Within r²SCAN+rVV10, 1T-NbSe2 is found to have a volume of 22 Å3/atom. Measurements on NbSe2 (P-6m2) find a volume of 21.56 Å³/atom (diffraction). Within r²SCAN, ZrCoP [Pnma] is found to have a volume of 14 Å3/atom. Ba2CaPd3O6 [Fmmm] was studied in r²SCAN, where its formation enthalpy equals -1.9 eV atom⁻¹. The (1 0 -1) face of KAg2Te2 [P2_1/m] was studied in r²SCAN+rVV10, where its surface energy per unit area equals 0.4 J/m^2. ZrVIr [Amm2] was studied in r²SCAN, where its bulk elastic modulus equals 212 GPa. Within r²SCAN, the (111) surface of Ca16MnSi7O32 [P1] is found to have a surface energy per unit area of 0.9 J/m^2. LaCuGa3 [I4mm] was studied in r²SCAN, where its total magnetic moment per atom equals 0.0 μB per atom. PbS [Pnma] was studied in HSE06, where its calculated direct band gap equals 1.75 eV and its calculated band gap with SOC equals 1.32 eV. Measurements on PbS (Fm-3m) find a band gap of 0.41 eV (powder, diffuse reflectance). Measurements on PbS (rocksalt, Fm-3m) find a smallest direct gap of 0.41 eV (300 K). The (3 1 0) face of ZnZr8N4 [I4/m] was studied in PBEsol, where its surface energy per unit area equals 1.8 J/m^2. The (210) surface of MnFeSi2 [P21] was studied in r²SCAN, where its surface energy per unit area equals 1.9 J/m^2. YZrRu2 [P4/mmm] was studied in r²SCAN, where its bulk elastic modulus equals 153 GPa. Within r²SCAN+rVV10, the (1 1 0) face of SrCaTiNbO6 [F-43m] is found to have a work function Φ of 2.9 eV.